{"formula": "α-mercurous molybdate", "case": "freestanding sheet, layer number N = 1", "xc": "r2SCAN meta-GGA", "ionization energy [eV]": 7.30}
{"formula": "NaLaOSe (112̄0) surface", "sg": "R3m, No. 160", "case": "t_film = 12.0 Å", "xc": "DFT (PBE)", "calculated E_gap [eV]": 1.78}
{"formula": "cubic perovskite CsHgF₃", "xc": "DFT (PBE)", "bulk modulus B_0 [GPa]": 49}
{"formula": "rock salt tin monophosphide (001) surface", "case": "t_film = 22.4 Å", "xc": "SevenNet-0 (machine-learned potential)", "surface energy per unit area [J/m2]": 0.28}
{"formula": "α-cristobalite SiO2", "sg": "P43212", "case": "(100) surface, 5.0 Å film", "xc": "HSE06@PBE", "EA [eV]": 2.27, "measured": "SiO2 (amorphous): electron affinity 0.9 eV (298 K)"}
{"formula": "In₃GaAs₄", "sg": "R3m, No. 160", "case": "point defect Al_Ga, 1/4 substitution", "xc": "DFT (PBEsol)", "substitution energy E_sub [eV]": -0.25}
{"formula": "Mn₃Ge", "sg": "P6₃/mmc, No. 194", "xc": "DFT (PBEsol)", "lattice parameter a [angstrom]": 5.098, "cell length c [angstrom]": 4.114, "crystal density [g/cc]": 8.517, "average nearest-neighbor distance [angstrom]": 2.485, "closest atom–atom distance [angstrom]": 2.464, "measured": "a = 5.347 Å (D0_19, composition Mn3.4Ge)"}
{"formula": "Ge₃Si", "sg": "P3m1, No. 156", "case": "point defect Al_Si, 1/9 substitution", "xc": "DFT (PBEsol)", "lattice parameter a [angstrom]": 3.959, "cell length c [angstrom]": 6.563, "average distance from the impurity site to the 4 nearest atoms [angstrom]": 2.458, "change in average atomic volume [%]": 0.496}
{"formula": "CsTlI₂Br", "sg": "P4/mmm, No. 123", "xc": "DFT-LDA", "N(E) within ~0.4 eV of E_F [states/eV per atom]": 0.199}
{"formula": "ZrTiNbN₃ (010) surface", "sg": "Imm2, No. 44", "case": "t_film = 4.4 Å", "xc": "r2SCAN meta-GGA", "E_vac − E_F [eV]": 2.54}
{"formula": "Pt2Ni3Cu", "case": "(001) film, about 12 Å thick ({101} on the underlying tetragonal axes), with Ir for the outermost Ni", "xc": "RPBE", "remark": "doubtful", "E_vac − E_F [eV]": 5.32}
{"formula": "Ge₃Si₃N₈", "sg": "R3̄m, No. 166", "xc": "DFT (PBEsol)", "lattice parameter a [angstrom]": 5.650, "cell length c [angstrom]": 13.92}
{"formula": "GaAlP₂ (112̄0) surface", "sg": "P3m1, No. 156", "case": "t_film = 5.8 Å", "xc": "PBE+D3(BJ)", "EA [eV]": 4.56}
{"formula": "LaCoSi", "sg": "P4/nmm, No. 129", "case": "point defect Co_Si⁰, 24 atoms per supercell", "xc": "DFT (PBEsol)", "mean outward displacement of first-shell atoms from the defect site [angstrom]": -0.051, "maximum atomic displacement in the host lattice [angstrom]": 0.093}
{"formula": "nickel oxide (101) surface", "sg": "P4₂/mmc, No. 131", "case": "t_film = 12.1 Å", "xc": "DFT (PBEsol)", "E_vac − E_F [eV]": 5.09, "measured": "NiO (Fm-3m): work function 4.87 eV (Richardson constant A = 9.1e-2 A/cm2/K2, thermionic emission)"}
{"formula": "Al4Se3S", "sg": "P3m1", "case": "Ge substituting for Al (site 2 of 4), 1 in 16", "xc": "r²SCAN+D3(BJ)", "lattice parameter a [angstrom]": 3.698, "cell length c [angstrom]": 16.21, "average distance from the impurity site to the 4 nearest atoms [angstrom]": 2.497, "change in average atomic volume [%]": -0.378}
{"formula": "CdHfCl₆", "sg": "R3̄m, No. 166", "xc": "rev-vdW-DF2", "lattice parameter a [angstrom]": 12.11, "cell length c [angstrom]": 6.554, "crystal density [g/cc]": 3.014, "average nearest-neighbor distance [angstrom]": 2.487, "Cd–neighbour distance averaged over the 6 closest atoms [angstrom]": 2.669}
{"formula": "zinc blende aluminum phosphide (110) surface", "sg": "F4̄3m, No. 216", "case": "t_film = 11.6 Å", "xc": "DFT (PBEsol)", "calculated minimum direct band gap [eV]": 1.610, "measured": "bulk AlP (F-43m): smallest direct gap 3.62 eV"}
{"formula": "AuCu3-type LaPb₃", "xc": "r²SCAN+SOC", "remark": "doubtful: it includes the strain energy of another functional's geometry", "formation enthalpy [eV/atom]": -0.59, "measured": "formation enthalpy -229 kJ/mol (give or take 0.022, at 300 K, by direct isoperibol calorimetry)"}
{"formula": "Ba3Hf2SnO9", "sg": "P-3m1", "case": "neutral Sn-on-Hf antisite, 30-atom cell", "xc": "DFT (PBE)", "mean outward displacement of first-shell atoms from the defect site [angstrom]": 0.005, "maximum atomic displacement in the host lattice [angstrom]": 0.026}
{"formula": "GeSiO₄ (010) surface", "sg": "Cmmm, No. 65", "case": "t_film = 15.3 Å", "xc": "MS2", "EA [eV]": 5.30}
{"formula": "CdHgSSe", "sg": "R3m", "xc": "HSE06+D3(BJ)", "calculated E_gap [eV]": 0.69}
{"formula": "ZnSnTe₂", "sg": "P4/mmm, No. 123", "xc": "LDA (VWN)", "remark": "doubtful", "N(E) within ~0.4 eV of E_F [states/eV per atom]": 0.296}
{"formula": "bismuth-I (0001) surface", "case": "t_film = 7.8 Å", "xc": "DFT (PBEsol)", "N(E) within ~0.2 eV of E_F [states/eV per atom]": 0.128}